{"formula": "trigonal TiVMo₂N₄", "sg": "P3m1, no. 156", "xc": "optPBE-vdW", "volume per atom [Å3/atom]": 10}
{"formula": "monoclinic MgZnO₂", "sg": "C2/m, no. 12", "case": "(001) plane strained biaxially by +1.5%", "xc": "PET-MAD-S 1.6 (machine-learned potential)", "volume per atom [Å3/atom]": 10}
{"formula": "monoclinic C₆H₆BFO₂", "sg": "P2₁/c, no. 14", "case": "(010) plane strained biaxially by +1%", "xc": "HSE06+D3", "volume per atom [Å3/atom]": 10, "measured": "unstrained C6H6BFO2 (P21/c): volume 9.74 Å³/atom (100 K, diffraction)"}
{"formula": "rhombohedral Mg₅PbSSe₅", "sg": "R3, no. 146", "xc": "LDA", "volume per atom [Å3/atom]": 27}